Simulation summary

RbCaAs (space group Pnma) by HSE => calculated least direct gap 2.27 eV
LiBO2 (space group I-42d) by HSE => calculated least direct gap 9.30 eV, density 2.91 g/cm³ [experimental value: LiBO2 (P21/c): optical gap = 7.56 eV (vacuum-UV transmission cutoff); LiBO2 (phase not stated): density = 2.18 g/cm³ (298 K, monoclinic)]
ordered ZrBr₀.₅Cl₁.₅ (space group Pnma) by HSEsol => calculated least direct gap 1.14 eV, density 4.19 g/cm³, energy above competing phases 31 meV/atom
PbCl₂ (lead(II) chloride) (space group Pca2₁) by HSE => calculated least direct gap 4.38 eV [experimental value: PbCl2 (orthorhombic, Pnma): band gap = 4.88 eV (298 K)]